DFT results

Within DFT-PBE, the Pd-Au-Ag-Bi compound PdAuAgBi (R-3m, #166) (at 20 GPa) is found to have a calculated band gap of 0.00 eV.

Within DFT-PBE, HfO2 (hafnium oxide) (I4_1/amd, #141) (on the lattice of TiO2) (remark: without LO-TO splitting) is found to have a highest zone-center phonon frequency of 862 cm⁻¹. When unstrained HfO2 (P21/c) is measured, the highest zone-centre phonon is 773 cm⁻¹ (Raman scattering).

AlTaO4 (aluminum tantalum oxide) (Cmc2_1, #36) was studied in DFT-PBE, where its calculated band gap equals 3.34 eV.

Within rev-vdW-DF2, GeBi2Sb2Se7 (P3m1, #156) is found to have a volume of 27.1 Å³ per atom.

HfNbO4 (hafnium niobium oxide) (Pmmn, #59) (+1.5% biaxial strain in the (001) plane) was studied in r²SCAN+rVV10 (remark: doubtful: the average over energy may be far from the value at the Fermi level itself, and can even change the other way), where its density of states within about 0.4 eV of the Fermi level equals 0.501 states/eV per atom.

1T-PtSe2 (P-3m1, #164) (-3% biaxial strain in the (0001) plane) was studied in PBE+D3(BJ), where its strain normal to the (0001) plane equals 4.710 %.

K2PbSnO3 (potassium lead tin oxide) (C2, #5) (+1% biaxial strain in the (001) plane) was studied in SevenNet-l3i5 (machine-learned potential), where its volume equals 22.8 Å³ per atom.

Ru2Cl5Br (Amm2) (+1.5% biaxial strain in the (001) plane) was studied in PBE+D3(BJ), where its volume equals 23.6 Å³ per atom.